DFT results

With DFT (PBEsol), we obtain for Sr3ReH7 (space group P63/mmc) (+3% uniaxial strain along [0001]) a ⟨ε⊥⟩ of -0.737 %.
With DFT (PBEsol), we obtain for Pb3Zr2HfO9 (space group Pm) (remark: doubtful) an average electron effective mass of 0.33 mₑ.
Calculations on PbHgSe2 (space group P-6m2) (at 1 GPa) with PBE+D3(BJ) yield a mean atomic volume of 33 Å3/atom.
With PBE+U, we obtain for Sr3Mn2WO9 (space group P6_3mc) a magnetic moment of 0.5 μ_B/atom.
Calculations on MgY2Te4 (space group P-6m2) (biaxially strained by +2% in the (0001) plane, cell otherwise fixed) with r2SCAN meta-GGA yield an average electron effective mass of 1.02 mₑ.
Calculations on TiNbCo4 (space group Pmma) with r2SCAN meta-GGA (remark: doubtful) yield a magnetic moment of 0.9 μ_B/atom.
Calculations on YScInN3 (space group P3m1) with r2SCAN meta-GGA yield a computed energy band gap of 1.6 eV.
With PBE+D3(BJ), we obtain for W2Re2Se7Te (space group Pm) (+3% uniaxial strain along [100]) a D(E) averaged from about 0.4 eV below to about 0.4 eV above EF of 0.165 states/eV per atom, an E(ε) − E(0) of 8.276 meV atom⁻¹ and a uniaxial stress (+ tensile, − compressive) of 4.394 GPa.
Calculations on Pt2Pd2GeSi3 (space group Pm) (-3.6% uniaxial strain along [100], other dimensions held) with r2SCAN meta-GGA yield a D(E) averaged from about 0.2 eV below to about 0.2 eV above EF of 0.247 states/eV per atom, an E(ε) − E(0) of 18.26 meV atom⁻¹ and a uniaxial stress (+ tensile, − compressive) of -11.26 GPa.
With SevenNet-0 (machine-learned potential), we obtain for TiMoN2 (space group R-3m) a mean atomic volume of 10 Å3/atom.
In experiments on PtMnSb (half-Heusler, F-43m), the ordered moment is 4.02 μB (for Mn, spin moment only, XMCD sum rules). Calculations on PtMnSb (space group I-4m2) with r2SCAN meta-GGA (remark: not the ground state) yield a D(E) averaged from about 0.4 eV below to about 0.4 eV above EF of 0.386 states/eV per atom and a largest local magnetic moment (spin contribution) of 4.160 μB.
Experimentally, GaTe0.5Se0.5 (alloy, monoclinic, C2/m) has a band gap of 1.8 eV (nanostructure, photoluminescence). With GW (G₀W₀@PBE), we obtain for ordered GaTe0.5Se0.5 (space group R3m) a computed energy band gap of 1.1 eV.
With GFN1-xTB (tight binding), we obtain for Sn2PbSi5 (space group Cm) a mean atomic volume of 26 Å3/atom.
With DFT (PBE), we obtain for ordered Sn1.5Ge1.5N4 (space group P-6) ((0001) plane strained biaxially by +1%) an average electron effective mass of 0.13 mₑ.
With DFT-LDA, we obtain for a sheet of TiSnTaS6 (remark: doubtful) a WF of 6.0 eV.
Calculations on Ca3NAs (space group Pnma) (biaxially strained by +1.5% in the (010) plane, cell otherwise fixed) with PBE0@PBE yield a computed energy band gap of 2.6 eV.